First-principles data

PBE+U run on Pb3Ni2O8 in C2, no. 5 finished: largest spin moment on one atom = 1.760 μB
CHGNet 0.3.0 (machine-learned potential) run on PtSe2, sheet finished: mean in-plane Young's modulus of the sheet = 35.15 N/m
GGA-PBE run on CdInAlSe4, sheet finished: mean electron effective mass = 0.15 electron masses
vdW-DF-cx run on NiAs-type palladium monotelluride finished: volume = 21.2 Å³ per atom [measured: volume 21.17 Å³/atom (diffraction)]
SevenNet-l3i5 (machine-learned potential) run on MnZnOS in P3m1, -2.25% uniaxial strain along [0001] finished: lowest optical phonon at the zone centre (negative if imaginary) = 78.47 cm⁻¹
PET-MAD-S 1.6+D3(BJ) (machine-learned potential) run on AlY5As6 in P-6m2, no. 187 finished: formation energy = -1.31 eV per atom
GGA-PBEsol run on lithium tantalate (LiTaO3) in Cmcm, no. 63, (100) in-plane biaxial strain of -3% finished: longest distance from Li to its first shell of neighbours = 2.112 Å, strain normal to the (100) plane = 2.640 %
RPBE+D3 run on SnGeSSe3 in P3m1, no. 156, (0001) in-plane biaxial strain of -2.4% (remark: doubtful: the gap is so narrow that the bands may be crossed or inverted) finished: calculated band gap = 0.06 eV
GW (G0W0 from PBE) run on Ba2ZrTiO6 in P4mm finished: calculated band gap = 4.10 eV [measured: Ba2ZrTiO6 (alloy, Pm-3m): band gap 3.3 eV (diffuse reflectance)]
PBE+D3 run on AlB3N4 in Imm2, no. 44, under 6 GPa pressure finished: mean electron effective mass = 0.44 electron masses
GGA-PBE run on InTlMg2 in F-43m, no. 216 finished: density of states within about 0.2 eV of the Fermi level = 0.404 states/eV per atom
GGA-PBE run on ScV5Ge5 in C2/m finished: formation energy = -0.42 eV per atom